| compound | symmetry | system | functional | remark | electron effective mass [m_0] | expt. |
|---|---|---|---|---|---|---|
| orthorhombic Y4HfZrO10 | Amm2, No. 38 | (100) biaxial strain, ε = +2.25% | DFT (PBE) | - | 0.55 | - |
| cubic Cs3Sb | - | ε_[110] = -1%, uniaxial | r2SCAN meta-GGA | - | 0.20 | - |
| monoclinic ordered W0.5Mo0.5O3 | Pm, No. 6 | (001) biaxial strain, ε = -2% | rev-vdW-DF2 | doubtful | 0.54 | - |
| rock salt AgCl | Fm-3m, No. 225 | (001) biaxial strain, ε = -0.5% | GFN1-xTB (tight binding) | - | 0.73 | unstrained AgCl (Fm-3m): electron mass = 0.302 m_e |
| Li2RhGaO4 | P-3m1 | - | WC | - | 0.40 | - |
| rhombohedral ScAl3O6 | R-3, No. 148 | - | DFT (PBEsol) | - | 2.86 | - |
| hexagonal SrHgPbSe3 | P-6, No. 174 | - | DFT (PBE) | - | 0.49 | - |
| trigonal ordered Sn0.2Si0.8C | P3m1, No. 156 | - | vdW-DF-C09 | - | 0.33 | - |
| monoclinic SnGeSi10 | Cm, No. 8 | - | DFT (PBEsol) | - | 0.26 | - |
| rhombohedral LiAlS2 | R3m, No. 160 | fixed LiGaS2 cell | optB88-vdW | - | 0.26 | - |
| cubic LaAlO3 | Pm-3m, No. 221 | (001) biaxial strain, ε = +1.6% | DFT (PBE) | - | 0.56 | - |
| Sr2HfTiO6 | P4/mmm | +2% uniaxial strain along [100] | DFT-LDA | - | 0.60 | - |